DFT results

crystal & space group & system & theory & remark & result & measured \\
\hline
Ti₂NbGa & #225 & - & PET-OMat-S (machine-learned potential) & - & lowest optical phonon frequency at Γ (imaginary shown as negative) 158.5 1/cm & - \\
TaNb₂W₂Mo & #65 & - & DFT-HSE06 & - & density of states within about 0.2 eV of the Fermi energy 0.606 states/eV per atom & - \\
MgTlSbCl₆ & #149 & - & DFT (LDA) & doubtful: it relaxed to a cell whose proportions differ from the given one's by over 8%; without LO-TO splitting & ω_max(Γ) 304 1/cm & - \\
Rb₂CdZn₂O₄ & #12 & - & DFT (LDA) & doubtful & reciprocal of the direction-averaged inverse hole effective mass 1.534 m_e & - \\
NbWO₄ & #113 & - & DFT (LDA) & - & density of states within about 0.4 eV of the Fermi energy 0.387 states/eV per atom & - \\
LaFClI & #160 & (0001) in-plane biaxial strain of -0.75% & TPSSh & - & computed minimum vertical band gap 3.902 eV & - \\
PtAu5 & C2/m & - & DFT-HSE06 & - & atomic volume 17.1 Å³ per atom & - \\
Sc₃RhAl₃Sn₂ & #189 & - & DFT (LDA) & - & computed band-gap energy 0.00 eV & - \\
SbInSe₂ & #166 & - & DFT-PBEsol & without LO-TO splitting & ω_max(Γ) 143 1/cm & - \\
TaTiSi & #189 & - & rev-vdW-DF2 & - & atomic volume 15.7 Å³ per atom & - \\
Rb₂LiAgThO₄ & #8 & - & MACE-MPA-0 (machine-learned potential) & - & atomic volume 18.6 Å³ per atom & - \\
CuAg₂Sn & #12 & - & DFT-r2SCAN & - & density of states within about 0.4 eV of the Fermi energy 0.296 states/eV per atom; highest Gamma-point phonon wavenumber of the calculated cell 174.5 1/cm & - \\
Sr₆ZrO₈ & #225 & pressurized to 4 GPa & DFT-PBEsol & - & computed band-gap energy 3.78 eV & - \\
Cd₄Hg₂S₄TeSe & #1 & (001) in-plane biaxial strain of +1.5% & DFT-r2SCAN & - & lattice parameter a 7.503 Å; b-axis length 7.505 Å; lattice parameter c 7.354 Å; crystallographic density Dx 5.853 g/cc; average distance from each atom to its closest neighbor 2.591 Å; shortest Cd nearest-neighbour distance 2.547 Å & - \\
Al5P3Sb2 & R3m & -4.5% biaxial strain in the (10-10) plane, other dimensions held & DFT-HSE06 & doubtful: the gap is so narrow that the bands may be crossed or inverted & computed band-gap energy 0.12 eV & - \\
SrHg₂Si₂ & #139 & - & DFT-HSE06 & - & lowest optical phonon frequency at Γ (imaginary shown as negative) -77.27 1/cm & - \\
BaCaMg & #74 & - & PET-MAD-S 1.6 (machine-learned potential) & - & compression modulus 16 GPa & - \\
LiMgCuSn & #216 & using the LiMgPtSn cell parameters & OFR2 & - & density of states within about 0.2 eV of the Fermi energy 0.170 states/eV per atom; mean carrier speed at the Fermi energy 8.061 10⁵ m/s & - \\
Sr4Te2Br3Cl & Cm & - & HSE06+D3(BJ) & - & transverse sound velocity vt of the polycrystalline aggregate 1.793 km s⁻¹; Debye temperature derived from elastic moduli 186.2 K & - \\
KLi₂As & #160 & - & DFT-HSE06 & - & conduction-band effective mass 0.22 m_e & - \\
Au3Cd2 & I4/mmm & - & PET-OMAD-S (machine-learned potential) & doubtful: it relaxed to a cell whose proportions differ from the given one's by over 8% & elastic stiffness coefficient c44 39.63 GPa; Poisson's ratio (Hill) 0.426; polycrystalline longitudinal sound velocity 3.074 km s⁻¹; transverse sound velocity vt of the polycrystalline aggregate 1.101 km s⁻¹; Debye temperature derived from elastic moduli 142.3 K & - \\
TiSi2-type RuAl₂ & - & (100) in-plane biaxial strain of +0.5% & DFT (LDA) & - & atomic volume 13.5 Å³ per atom & - \\
zirconium monoarsenide & #160 & - & DFT-PBEsol & - & atomic volume 19.9 Å³ per atom & ZrAs (P63/mmc): volume = 20.16 Å³/atom (diffraction) \\
cadmium gallate & #111 & - & DFT-HSE06 & - & heat of formation -1.64 eV atom⁻¹ & CdGa2O4 (Fd-3m): formation enthalpy = -2.008 eV/atom (298 K) \\
Ca4GeS5 & I4 & - & DFT-HSE06 & - & computed minimum vertical band gap 3.324 eV; reciprocal of the direction-averaged inverse hole effective mass 0.722 m_e & - \\
barium hexafluorotitanate & #225 & - & DFT-PBEsol & doubtful & conduction-band effective mass 4.80 m_e & - \\
rocksalt tin telluride & #225 & -2.25% strain applied along the [001] axis & DFT-PBEsol & - & crystallographic density Dx 6.743 g/cc; average distance from each atom to its closest neighbor 3.072 Å; shortest Te nearest-neighbour distance 3.072 Å; maximum distance from Te to its first-shell neighbors 3.142 Å; average transverse strain 0.002 % & unstrained SnTe (β, cubic, Fm-3m): density = 6.445 g/cm³ \\
RuSi₂ & #140 & - & PET-OMat-S (machine-learned potential) & - & atomic volume 14.2 Å³ per atom & - \\
Zr₂Cu₂Ag₂InAl & #115 & - & DFT (LDA) & - & density of states within about 0.2 eV of the Fermi energy 0.363 states/eV per atom & - \\
Zr₂Ag₃ & #129 & (100) in-plane biaxial strain of -2% & DFT-r2SCAN & - & computed band-gap energy 0.00 eV & - \\
TiCu₂Zn & #225 & - & DFT (LDA) & - & compression modulus 166 GPa & - \\
Al5AsSb4 & I-4 & at 0.5 GPa & DFT-PBEsol & - & lowest optical phonon frequency at Γ (imaginary shown as negative) 78.37 1/cm; mean κ_lat (T = 300 K) 27.67 W/(m·K); lattice thermal conductivity perpendicular to the c axis at 300 K 27.94 W/(m·K); c-axis κ_lat at 300 K 27.14 W/(m·K); average lattice thermal conductivity of the isotopically pure crystal at 300 K 28.07 W/(m·K) & - \\